Computed values

GGA-PBE predicts that monoclinic gallium(III) sulfide has a ρ of 3.422 g/cm^3, a nearest-neighbor distance averaged over all atoms of 2.291 Å, a lattice constant a of 6.513 Å, a cell parameter along the b axis of 11.46 Å, a c-axis length of 6.465 Å and a conventional unit cell angle β of 108.6 deg. In the lab, Ga2S3 (Cc) shows a density of 3.65 g/cm³ (298 K) and a = 11.121, b = 6.409, c = 7.012 Å (powder, synchrotron X-ray diffraction, on the paper's own axes).
LDA predicts that diamond cubic Si [Fd-3m] has a ρ of 2.369 g/cm^3, a nearest-neighbor distance averaged over all atoms of 2.338 Å, a lattice constant a of 5.401 Å and a mean distance d$_{avg}$ of the 4 nearest atoms from the Si site of 2.338 Å. Experiment gives Si (Fd-3m) a density of 2.3 g/cm³ (bulk) and a = 5.429 Å (diamond, 298 K).
GGA-PBE gives tetragonal V$_{3}$Nb$_{2}$C$_{5}$ [I4/mmm] a ρ of 6.599 g/cm^3, a nearest-neighbor distance averaged over all atoms of 2.104 Å, a lattice constant a of 3.057 Å, a c-axis length of 21.47 Å and a mean distance d$_{avg}$ of the 6 nearest atoms from the V site of 2.149 Å.
GGA-PBE predicts that L12 NiPt$_{3}$ (biaxially strained by -3.6% in the (110) plane) has a ρ of 18.77 g/cm^3, a nearest-neighbor distance averaged over all atoms of 2.641 Å, a shortest bond length from Pt to its first coordination sphere of 2.641 Å and a maximum distance from Pt to its first-shell neighbors of 2.888 Å.
GGA-PBEsol predicts that tetragonal NaBiHf$_{2}$O$_{6}$ [I-42m] has a ρ of 8.758 g/cm^3, a nearest-neighbor distance averaged over all atoms of 2.152 Å, a lattice constant a of 5.618 Å, a c-axis length of 8.230 Å and a mean distance d$_{avg}$ of the 4 nearest atoms from the Bi site of 2.391 Å.
GGA-PBEsol predicts that tetragonal Sn$_{2}$Zn$_{3}$As$_{2}$O$_{2}$ [I4/mmm] has a ρ of 6.870 g/cm^3, a nearest-neighbor distance averaged over all atoms of 2.378 Å, a lattice constant a of 4.052 Å, a c-axis length of 18.12 Å and a mean distance d$_{avg}$ of the 4 nearest atoms from the Sn site of 2.560 Å.
GGA-PBE predicts that LiCuH2 [R-3m] (started as C2/m) has a ρ of 3.327 g/cm^3, a nearest-neighbor distance averaged over all atoms of 1.630 Å, a lattice constant a of 2.949 Å, a c-axis length of 14.41 Å and a closest interatomic contact involving copper of 1.537 Å.
r²SCAN predicts that rhombohedral Co$_{3}$IrSi$_{4}$ [R3] has a ρ of 8.823 g/cm^3, a nearest-neighbor distance averaged over all atoms of 2.324 Å, a lattice constant a of 6.343 Å, a c-axis length of 7.800 Å and a mean distance d$_{avg}$ of the 13 nearest atoms from the Ir site of 2.600 Å.
GGA-PBE gives rhombohedral NaAsF$_{4}$ [R-3m] a ρ of 3.657 g/cm^3, a nearest-neighbor distance averaged over all atoms of 2.179 Å, a lattice constant a of 3.889 Å, a c-axis length of 18.08 Å and a mean distance d$_{avg}$ of the 8 nearest atoms from the As site of 2.224 Å.
GGA-PBEsol gives BiF3 [Fm-3m] (started as P-43m) a ρ of 9.572 g/cm^3 and a lattice constant a of 5.693 Å. In experiments on it, the density is 8.3 g/cm³ (cubic, 298 K) and a = 5.865 Å (D0_3 (BiF3 type)).
r²SCAN gives pyrite-type PtSb2 [Pa-3] (+2% biaxial strain in the (001) plane) a ρ of 10.28 g/cm^3, a nearest-neighbor distance averaged over all atoms of 2.706 Å, a shortest bond length from Pt to its first coordination sphere of 2.706 Å, a maximum distance from Pt to its first-shell neighbors of 2.737 Å and a relative change in the (001) interplanar spacing of -0.845 %. In the lab, unstrained PtSb2 (geversite, Pa-3) shows a density of 10.97 g/cm³ (X-ray density).
PBE+D3(BJ) predicts that MoSSe [P-6m2] has a ρ of 6.224 g/cm^3, a nearest-neighbor distance averaged over all atoms of 2.463 Å, a lattice constant a of 3.209 Å, a c-axis length of 12.38 Å and a mean distance d$_{avg}$ of the 6 nearest atoms from the Mo site of 2.463 Å.
GGA-PBEsol gives orthorhombic Ta$_{2}$CoAl [Pmmm] a ρ of 12.46 g/cm^3, a nearest-neighbor distance averaged over all atoms of 2.703 Å, a lattice constant a of 2.804 Å, a cell parameter along the b axis of 3.851 Å, a c-axis length of 5.526 Å and a mean distance d$_{avg}$ of the 12 nearest atoms from the Co site of 2.747 Å.
r²SCAN predicts that MnFePtNi [P4mm] has a ρ of 11.47 g/cm^3, a nearest-neighbor distance averaged over all atoms of 2.551 Å, a lattice constant a of 2.767 Å, a c-axis length of 6.897 Å and a mean distance d$_{avg}$ of the 12 nearest atoms from the Pt site of 2.716 Å.
GGA-PBEsol predicts that TaNbS5 [I4mm] has a ρ of 3.066 g/cm^3, a nearest-neighbor distance averaged over all atoms of 2.311 Å, a lattice constant a of 6.435 Å, a c-axis length of 11.36 Å and a mean distance d$_{avg}$ of the 2 nearest atoms from the S site of 2.330 Å.
GGA-PBEsol gives trigonal Ag$_{2}$InScO$_{4}$ [P-3m1] a ρ of 6.469 g/cm^3, a nearest-neighbor distance averaged over all atoms of 2.075 Å, a lattice constant a of 3.239 Å, a c-axis length of 12.42 Å and a mean distance d$_{avg}$ of the 2 nearest atoms from the Ag site of 2.054 Å.